Computed values

crystal; space group; method; calculated band gap by CAM-B3LYP [eV]; expt.
CsCl-type CsI; Pm-3m, #221; CAM-B3LYP; 7.74; band gap 6.2 eV